Calculated properties

At the MACE-MPA-0 (machine-learned potential) level, Nb5N6 (space group #193) shows a volume per atom of 11.3 Å³ per atom. In the lab, it shows a volume of 11.02 Å³/atom (diffraction). According to PBE, ordered Mg0.5Hg0.5Te (space group #156) has a K_0 of 34 GPa. According to mBJ, ordered AlP0.5As0.5 (space group #160) (+0.75% axial strain in the [11-20] direction) has a computed VBM–CBM gap of 2.11 eV. According to revTPSS, IrCu (space group #221) (remark: doubtful: it includes the strain energy of another functional's geometry) has an energy relative to the P-1 phase of -201.6 meV atom⁻¹. According to PBE0@PBE, A-type Y2O3 (space group P-3m1) has a computed VBM–CBM gap of 6.71 eV. In the lab, Y2O3 (Ia-3) shows an optical gap of 5.61 eV (polycrystal, Tauc analysis of the UV absorption edge). According to PBE, ordered IrCl0.5Br2.5 (space group #38) has a directionally averaged hole effective mass (harmonic mean) of 2.814 m0. According to PET-MAD-S 1.6 (machine-learned potential), KTlBr2 (space group #164) (remark: without LO-TO splitting) has a highest Γ-point phonon frequency of 131 cm⁻¹. According to PBE, Sc2YAlO6 (space group #146) has a ρ_calc of 4.366 g/cm³, an average distance from each atom to its closest neighbor of 2.008 Å, an a-axis lattice constant of 5.358 Å, a c-axis lattice parameter of 13.85 Å and an avg. NN distance at the Y site (6 neighbors) of 2.308 Å. At the PBEsol level, ordered CoSi0.5Ge0.5 (space group #26) (under uniaxial strain of +1.6% in the [100] direction, other dimensions fixed) shows a density of states within about 0.2 eV of the Fermi energy of 0.714 states/eV per atom. At the PBE level, HfTaSi (space group #38) (under uniaxial strain of +3% in the [010] direction, other dimensions fixed) shows a density of states within about 0.2 eV of the Fermi energy of 0.750 states/eV per atom, a ΔE vs. the undeformed cell of 9.281 meV atom⁻¹ and a σ (uniaxial, tension positive) of 5.576 GPa. According to r²SCAN, spinel CdCr2S4 (space group Fd-3m) (spins alternating (001) planes) has a volume per atom of 19.4 Å³ per atom. When CdCr2S4 (Fd-3m) is measured, the volume is 19.05 Å³/atom (diffraction). According to PBE+U, Gd3GaP3 (space group #62) has a largest on-site spin moment of 6.980 μB. At the PBEsol level, Sc4InN5 (space group C2/m) shows an electron effective mass of 0.41 m0. At the PBEsol level, rhombohedral lithium metaniobate (space group #161) shows an a-axis lattice constant of 5.133 Å, a c-axis lattice parameter of 13.81 Å, a ρ_calc of 4.673 g/cm³, an average distance from each atom to its closest neighbor of 1.917 Å, a shortest center-to-vertex distance in the Li coordination polyhedron of 2.051 Å and a distance from lithium to the furthest atom in its first coordination sphere of 2.238 Å. In the lab, LiNbO3 (R3c) shows a = 5.148, c = 13.863 Å (hexagonal axes) and a density of 4.64 g/cm³ (trigonal, X-ray density). According to PBEsol, copper antimony disulphide (space group #160) (at 2 GPa) has a volume per atom of 20.5 Å³ per atom. In the lab, CuSbS2 (Pnma) at ambient pressure shows a volume of 20.70 Å³/atom (diffraction). According to SevenNet-0 (machine-learned potential), Cd3Sc2SiO8 (space group Cm) has a formation energy per atom of -2.09 eV/atom. At the GFN1-xTB (tight binding) level, Ti4MoC5 (space group #166) (+0.5% axial strain in the [0001] direction) shows a volume per atom of 10.0 Å³ per atom. At the PBEsol level, CoNiSi (space group #216) shows a ρ_calc of 6.510 g/cm³, an average distance from each atom to its closest neighbor of 2.294 Å, an a-axis lattice constant of 5.297 Å and an avg. NN distance at the Co site (4 neighbors) of 2.294 Å. At the MACE-MPA-0 (machine-learned potential) level, Cu2InGaO4 (space group #164) ((0001) biaxial strain, ε = -1.2%) shows a ΔE vs. the undeformed cell of 2.512 meV atom⁻¹ and an avg. in-plane stress (+ = tension) of -2.603 GPa. According to BKS (force field), SiO2 (space group Pna21) (-0.8% uniaxial strain along [001]) (remark: doubtful: it relaxed to a cell whose proportions differ from the given one's by over 8%) has a lowest zone-centre optic mode frequency (negative when imaginary) of -54.44 cm⁻¹. According to PBE, TaNiSi (space group F-43m) has a formation energy per atom of -0.33 eV/atom. At the PBE level, NiAs-type IrSn (space group #194) shows a density of states within about 0.2 eV of the Fermi energy of 0.402 states/eV per atom and an average Fermi velocity of 7.626 10⁵ m/s. At the PBEsol level, La2ScAlO6 (space group #148) (remark: doubtful) shows an electron effective mass of 2.35 m0. According to PET-OMAD-S (machine-learned potential), Al5InP6 (space group #157) has a volume per atom of 21.2 Å³ per atom. According to SCAN, K6CSe (space group #187) (at 12 GPa) has a density of states within about 0.2 eV of the Fermi energy of 0.408 states/eV per atom. According to WC, ordered ZnS0.5Se0.5 (space group #156) (+1.5% axial strain in the [11-20] direction) has a computed direct band gap of 1.185 eV. According to PBEsol, Cu2MnGaSe4 (space group I-4) (+1.6% biaxial strain in the (001) plane) has a magnetization M of 0.50 μB/atom. According to PBEsol, Sc2Ge2O7 (space group Fd-3m) (+1.6% biaxial strain in the (111) plane, other dimensions held) has a computed direct band gap of 3.713 eV. According to r2SCAN+D3(BJ), InGa3Se3S (space group P3m1) (at 4.5 GPa) has a ΔV/V_0 of -10.01 %. According to revPBE, indium mononitride (space group #187) (starting from the P-6m2 structure) (remark: doubtful: it includes the strain energy of another functional's geometry) has a total energy per atom referenced to the wurtzite (B4) structure of 351.9 meV atom⁻¹. At the PBE level, SrV2Hg2 (space group #12) shows a volume per atom of 23.2 Å³ per atom. At the LDA level, MoVSe4 (space group #187) ((0001) biaxial strain, ε = -2.25%) shows a magnetization M of 0.12 μB/atom.